Simulation summary

When O2P6Sr11 [P-4m2] is calculated with G0W0 with spin-orbit coupling, the calculated band gap is 2.00 eV.
We ran r2SCAN+rVV10 on barium titanium selenide (BaTiSe3) [Pnma] and found that its calculated band gap is 0.23 eV. When BaTiSe3 (P31c) is measured, the band gap is 0.2 eV (lowest absorption edge in polarised infrared transmission).